{"compound": "ErLuO₄", "space_group": "#8", "method": "DFT (r2SCAN)", "volume [Å³/atom]": 12}
{"compound": "SnBaGeSbAs", "space_group": "#6", "method": "hybrid DFT (HSE06)", "volume [Å³/atom]": 32}
{"compound": "aluminum boride Al₂B₃", "space_group": "#166", "method": "DFT-LDA", "volume [Å³/atom]": 9}
{"compound": "phosphorus(V) oxide", "space_group": "#92", "method": "DFT (r2SCAN)", "volume [Å³/atom]": 10, "experimental value": "P2O5 (Pnma): volume 11.50 Å³/atom (233 K, diffraction)"}
{"compound": "intermetallic Ag₄Zn", "space_group": "#62", "method": "DFT (r2SCAN)", "volume [Å³/atom]": 17}
{"compound": "titanium tantalum tungsten nitride Ti₂TaWN₄", "space_group": "#187", "method": "DFT (r2SCAN)", "volume [Å³/atom]": 10}
{"compound": "Sr4Ge3O10", "space_group": "I4/mmm", "method": "DFT (r2SCAN)", "volume [Å³/atom]": 12}
{"compound": "CrB-type strontium monogermanide", "space_group": "#63", "method": "r2SCAN+rVV10", "volume [Å³/atom]": 28, "experimental value": "volume 28.46 Å³/atom (diffraction)"}
{"compound": "NF3", "space_group": "R-3", "method": "r2SCAN+rVV10", "volume [Å³/atom]": 14}
{"compound": "magnesium niobium nitride MgNb₂N₃", "space_group": "#162", "method": "DFT (r2SCAN)", "volume [Å³/atom]": 10}
{"compound": "PtAl2V2Te7", "space_group": "P3m1", "method": "r2SCAN+D4", "volume [Å³/atom]": 28}
{"compound": "intermetallic Cs₃Ag", "space_group": "#63", "method": "DFT (r2SCAN)", "volume [Å³/atom]": 86}
{"compound": "Te₄Se", "space_group": "#152", "method": "r2SCAN+rVV10", "volume [Å³/atom]": 33}
{"compound": "sodium tantalum tungsten oxide NaTaWO₆", "space_group": "#143", "method": "r2SCANh", "volume [Å³/atom]": 13}
{"compound": "SrGe₂As₂", "space_group": "#166", "method": "DFT (r2SCAN)", "volume [Å³/atom]": 24}
{"compound": "WC-type zirconium monosulfide", "method": "DFT (r2SCAN)", "volume [Å³/atom]": 18, "experimental value": "ZrS (P4/nmm): volume 19.88 Å³/atom (diffraction)"}